W3Nb (#71)
functional: AM05+SOC
computed VBM–CBM gap: 0.00 eV

Al2NiPtIr2 (#99)
functional: BEEF-vdW
volume: 13.8 Å³/atom

Pt2Mo3W3 (#115)
functional: DFT (LDA)
volume: 15.0 Å³/atom

AuAgS2 (#12), +2% uniaxial strain along [100]
functional: LDA (VWN)
density of electronic states g(E) within roughly 0.2 eV on either side of the Fermi level: 0.119 states/eV per atom

Cu7Ag (#225)
functional: PET-OMat-S (machine-learned potential)
lowest Γ-point phonon frequency excluding acoustic modes (imaginary reported as negative): 85.79 1/cm

triclinic CaGe2O5, -1% biaxial strain in the (100) plane
functional: DFT (PBEsol)
strain-induced change in total energy: 2.038 meV atom⁻¹
mean biaxial stress (tension positive): -2.897 GPa

Lu3ScS3O4 (Amm2)
functional: hybrid DFT (HSE06)
computed VBM–CBM gap: 3.00 eV

KAg2Sb (Fm-3m), on the lattice of KNa2Sb
functional: DFT (PBEsol)
computed VBM–CBM gap: 0.00 eV

InGaAl2Sb4 (P-4m2)
functional: DFT (PBEsol)
aggregate shear-wave velocity VS: 2.331 km/s
ΘD (elastic): 247.9 K

InZnTi4O2 (#187)
functional: DFT (r2SCAN)
lattice parameter a: 3.016 Å
lattice constant c: 13.78 Å
crystal density: 6.175 g/cm³
average nearest-neighbor distance: 2.290 Å
shortest Zn–neighbor distance in the first coordination shell: 2.761 Å
maximum first-shell bond length around zinc: 3.016 Å

Ir2CaSrSi2 (#99)
functional: hybrid DFT (HSE06)
density of electronic states g(E) within roughly 0.2 eV on either side of the Fermi level: 0.418 states/eV per atom
Hill shear modulus: 45.88 GPa
Hill-averaged Young's modulus: 105.9 GPa
stiffness matrix element C11: 200.4 GPa
stiffness matrix element C12: 63.37 GPa
stiffness matrix element C13: 23.79 GPa

Ru2La (#227), on the lattice of LaCo2
functional: SevenNet-0 (machine-learned potential)
lowest Γ-point phonon frequency excluding acoustic modes (imaginary reported as negative): 53.11 1/cm

BiMgK (#129), at 8 GPa
functional: MN15-L
computed VBM–CBM gap: 1.28 eV
experiment: BiMgK (P4/nmm) at ambient pressure: band gap 0.02 eV (single crystal, 5.2 K, scanning tunnelling spectroscopy)

SiSn (#58)
functional: PBEsol on HSE06 bands+SOC
300 K electron mobility averaged over x, y and z: 1549 cm²/(V s)
direction-averaged hole drift mobility at 300 K: 4550 cm²/(V s)

Zr4Si2CN (P-3m1), -2.25% biaxial strain in the (0001) plane
functional: MACE-MPA-0 (machine-learned potential)
strain-induced change in total energy: 13.49 meV atom⁻¹
mean biaxial stress (tension positive): -5.868 GPa

InCuAg (#107)
functional: DFT (PBEsol)
B0: 103 GPa